Calculated properties

Task: estimate the PET-OMAD-S (machine-learned potential) result for SnGeSe2 [Cmc21].
Answer: cell volume per atom 25 Å³/atom

Q: What does PBE+D3(BJ) give for a sheet of WS₂ (bilayer, one layer rotated by 180°, S directly above W)?
A: The adhesion energy between the two layers is 0.530 J/m^2.

Task: estimate the GGA-PBE result for orthorhombic IrCuNiMo [Pmmm].
Answer: DOS near E_F (about ±0.4 eV) 1.099 states/eV per atom and max. Γ phonon freq. (computed cell) 243.9 cm-1

Q: What does GGA-PBE give for trigonal Mn₂SrBaO₆ [P3̄m1] (superlattice period 2 + 2) (remark: not the ground state)?
A: The magnetic moment per atom is 0.6 μ_B/atom.

Task: estimate the GGA-PBEsol result for orthorhombic Mg₃Sb₂As₂P₂ [Cmm2] (superlattice period 1 + 1).
Answer: formation energy from the elements -0.1 eV per atom

Q: What does GGA-PBE give for monoclinic NiPdGeSi [Pm]?
A: The mean bond length at the Pd site for 5-fold coordination is 2.531 angstrom.

Task: estimate the rev-vdW-DF2 result for a sheet of WSeTe (bilayer, one layer rotated by 180°, Se at the hollow site) (remark: doubtful).
Answer: VBM depth below vacuum 4.3 eV

Task: estimate the r2SCAN+D3(BJ) result for a sheet of Ti2Te2P (two layers, turned 180°, Te over Te).
Answer: electron work function 5.0 eV

Task: estimate the PBE+D3(BJ) result for a sheet of ZrS₂ (parallel bilayer, S-on-S stacking).
Answer: calculated E_g^dir 1.655 eV

Q: What does GGA-PBEsol give for PdPb4 [Ccce]?
A: The lattice constant a is 6.709 angstrom, the b is 12.19 angstrom, the c lattice constant is 6.567 angstrom, the density is 11.56 g/cm^3, the mean NN distance is 2.862 angstrom and the mean bond length at the Pd site for 8-fold coordination is 2.882 angstrom.

Task: estimate the PET-OMat-S (machine-learned potential) result for hexagonal PbSnMn₃V₃ [P6̄m2] (superlattice period 1 + 1).
Answer: bulk modulus 103 GPa

Q: What does r²SCAN give for a sheet of InSe (bilayer, 0° twist, Se at the hollow site)?
A: The VBM depth below vacuum is 5.9 eV.

Task: estimate the GGA-PBE result for hexagonal ZrHfN₂ [P6̄m2].
Answer: DOS near E_F (about ±0.4 eV) 0.258 states/eV per atom

Task: estimate the PET-OMat-S (machine-learned potential) result for Ta3Nb3Sb2 [R-3] (2 + 2 superlattice).
Answer: G_VRH 67.85 GPa and Hill-averaged Young's modulus 179.0 GPa

Task: estimate the PBE+D3(BJ) result for VSnSe2S2 [Pm] (1 + 1 superlattice).
Answer: DOS near E_F (about ±0.4 eV) 0.517 states/eV per atom, spin polarization ratio near the Fermi energy 41.13 % and maximum spin magnetic moment on a single atom 0.862 μ_B

Q: What does GGA-PBE give for orthorhombic VLi₂Se₂ [Fmm2] (remark: doubtful: it includes the strain energy of another functional's geometry)?
A: The formation energy from the elements is -0.8 eV per atom.

Task: estimate the r²SCAN result for orthorhombic Ni₆MoCr [Pmm2] (superlattice period 1 + 1) (remark: doubtful: it includes the strain energy of another functional's geometry).
Answer: formation energy from the elements 0.0 eV per atom

Q: What does optB88-vdW give for trigonal Sn₂S₂SeTe [P3m1] (remark: doubtful: it includes the strain energy of another functional's geometry)?
A: The formation energy from the elements is -0.3 eV per atom.

Task: estimate the MS2 result for a sheet of GaInTe₂ (remark: doubtful).
Answer: VBM depth below vacuum 5.6 eV

Q: What does r2SCAN+D3(BJ) give for a sheet of SiSSe (parallel bilayer, Se-on-S stacking) (remark: doubtful)?
A: The VBM depth below vacuum is 6.3 eV.

Task: estimate the GGA-PBE result for Pt2NiPdGe4 [Pm] (1 + 1 superlattice).
Answer: mean bond length at the Pd site for 10-fold coordination 2.725 angstrom and mean bond length at the Ni site for 10-fold coordination 2.684 angstrom

Q: What does DFT-LDA give for a sheet of ZrAsBr (parallel bilayer, As-on-Br stacking)?
A: The adhesion energy between the two layers is 0.126 J/m^2.

Task: estimate the PET-OMAD-S (machine-learned potential) result for niningerite (MgS).
Answer: cell volume per atom 17 Å³/atom
Measurements on MgS (Fm-3m) find a volume of 17.61 Å³/atom (diffraction).

Task: estimate the GLLB-SC result for trigonal Mo₂S₃Se [P3m1] (remark: doubtful).
Answer: electron effective mass 0.59 m₀

Task: estimate the GGA-PBE result for orthorhombic AgNiMo₂ [Pmm2].
Answer: DOS near E_F (about ±0.4 eV) 0.836 states/eV per atom

Q: What does DFT-LDA give for Li2Mg2BiAs [P4mm] (1 + 1 superlattice)?
A: The calculated electronic band gap is 0.0 eV.

Task: estimate the PBE+D3 result for a sheet of InGaS2 (two layers, parallel, S over Ga).
Answer: adhesion energy between the two layers 0.258 J/m^2

Q: What does DFT-LDA give for monoclinic AlInPAs [Pm]?
A: The hole effective mass m_h* harmonically averaged over directions is 0.174 m₀.

Q: What does GGA-PBE give for monoclinic VNbSc₂Si₄ [Pm] (superlattice period 1 + 1)?
A: The DOS near E_F (about ±0.4 eV) is 0.459 states/eV per atom.

Q: What does r2SCAN+D3(BJ) give for a sheet of BiSbSeTe2 (two layers, parallel, Te over Se) (remark: doubtful)?
A: The VBM depth below vacuum is 5.1 eV.

Task: estimate the Stillinger-Weber (force field) result for monoclinic Zn₂HgCdSe₂Te₂ [Pc] (superlattice period 2 + 2).
Answer: cell volume per atom 28 Å³/atom

Task: estimate the HSE06@PBE result for a sheet of Bi₂Te₂S (parallel bilayer, Te-on-Te stacking).
Answer: calculated electronic band gap 1.2 eV